Calculated properties

compound	space group	system	functional	calculated band gap [eV]	experiment
3R-WS2	R3m	sheet, 1 layer	DFT (LDA)	1.91	WS2 (R3m): optical gap = 2.0 eV (nanostructure, 1 layer, 295 K, photoluminescence)
InScO3	P3m1	(11-20) surface, 10.1 Å film	hybrid DFT (HSE06)	3.02	-